Co2 Mo1 Ru4 W1 (P$\bar{6}$m2, #187), biaxially strained by -1% in the (0001) plane | DFT (PBE) | computed energy gap 0.0 eV
pyrite-type osmium diselenide | LAK | formation energy -0.2 eV per atom [experimental value: formation enthalpy = -120.1 kJ/mol (cubic, 298 K)]
Ag4 Ge1 Mg1 (P$\bar{6}$m2, #187) | PW91 | mean atomic volume 18 Å³/atom
Sr2CaMoO6 (Fm-3m) | PET-MAD-S 1.6 (machine-learned potential) | mean atomic volume 14 Å³/atom [experimental value: Sr2CaMoO6 (P21/c): volume = 13.79 Å³/atom (diffraction)]